Simulation summary

[WC] tetragonal LuBiO3 [No. 140]: density of states within about 0.2 eV of the Fermi level = 0.151 states/eV per atom
[PBE] monoclinic InAl2N3 [No. 8], -2.4% equibiaxial strain in (010): volume = 11.9 Å³ per atom
[PET-OMat-S (machine-learned potential)] orthorhombic Ba2PbSb2 [No. 36]: bulk modulus = 26 GPa
[PBE] hexagonal CaZrNi6Si4 [No. 191]: formation energy = -0.60 eV per atom
[PBEsol] orthorhombic ordered Rb0.5K0.5AlH4 [No. 65]: volume = 11.8 Å³ per atom
[PBE0] In5GaN6 [P-4m2]: calculated band gap = 1.44 eV
[r2SCAN] In2Ge2O7 [Fd-3m], +0.5% biaxial strain in the (110) plane: mean electron effective mass = 0.22 electron masses
[r²SCAN+D3(BJ)] monoclinic Ag3AlGa2S3Se3 [No. 8]: density = 5.134 g/cm³, mean distance to the nearest neighbour = 2.365 Å, lattice constant a = 6.666 Å, lattice constant b = 10.17 Å, lattice constant c = 8.300 Å, β of the conventional cell = 108.9 °
[PBEsol] hexagonal AlN [No. 194], uniaxial ε_[11-20] = +1.5%, ε⊥ = 0 (remark: without LO-TO splitting): highest zone-center phonon frequency = 781 cm⁻¹ [measured: AlN (F-43m): highest zone-centre phonon 646 cm⁻¹ (film, infrared spectroscopic ellipsometry)]
[PBE+U] monoclinic Li2NiO2F [No. 12]: formation energy = -2.08 eV per atom
[PBE] tetragonal Pb2HfSnO6 [No. 123]: calculated smallest direct gap = 2.438 eV
[PBE] Ge4S3Se [R-3m], at 1.5 GPa: volume = 20.2 Å³ per atom
[SCAN] In2GaPAs2 [Cm]: hole mass (harmonic mean over directions) = 0.085 m_e
[r2SCAN] monoclinic CaCdBr4 [No. 12] (remark: doubtful): hole mass (harmonic mean over directions) = 1.020 m_e
[PBEsol] CaMg2Bi2 [P-3m1]: lattice constant a = 4.734 Å, lattice constant c = 7.588 Å, density = 5.713 g/cm³, mean distance to the nearest neighbour = 2.987 Å [measured: a = 4.733, c = 7.678 Å (CaAl2Si2 type, trigonal, 300 K, neutron powder diffraction), density 5.8 g/cm³ (Al2CaSi2 type, direct density measurement)]
[MEAM (force field)] MnFeCo2Ni4 [Pmm2], +1% uniaxial strain along [001], other dimensions held: energy relative to the unstrained cell = 0.935 meV/atom, uniaxial stress, positive in tension = 2.635 GPa
[PET-OMAD-S (machine-learned potential)] tetragonal NaLiAsPN4 [No. 82]: shear modulus (Hill average) = 62.35 GPa, Young's modulus (Hill average) = 156.9 GPa, elastic constant C11 = 226.9 GPa, elastic constant C12 = 35.35 GPa, elastic constant C13 = 86.49 GPa, elastic constant C33 = 121.1 GPa
[rev-vdW-DF2] tetragonal CdPbSe2 [No. 99]: volume = 27.6 Å³ per atom
[MACE-MPA-0 (machine-learned potential)] tetragonal SnPbS2 [No. 123]: formation energy = -0.47 eV per atom
[WC] Ga2Ru [P4/mmm]: density of states within about 0.2 eV of the Fermi level = 0.358 states/eV per atom, mean Fermi velocity = 8.584 10⁵ m/s
[PBE+D3(BJ)] W2S3Se [Cm], -2% biaxial strain in the (100) plane: longest distance from S to its first shell of neighbours = 2.402 Å, strain normal to the (100) plane = 1.075 %
[MACE-MPA-0 (machine-learned potential)] rhombohedral NiMn [No. 166], -1.5% equibiaxial strain in (0001): energy relative to the unstrained cell = 3.151 meV/atom, mean in-plane stress, positive in tension = -3.161 GPa
[PET-MAD-S 1.6+D3(BJ) (machine-learned potential)] hexagonal ordered InSe0.5S0.5 [No. 187] (remark: without LO-TO splitting): highest zone-center phonon frequency = 284 cm⁻¹
[SevenNet-l3i5 (machine-learned potential)] monoclinic TaNbO5 [No. 10]: formation energy = -2.68 eV per atom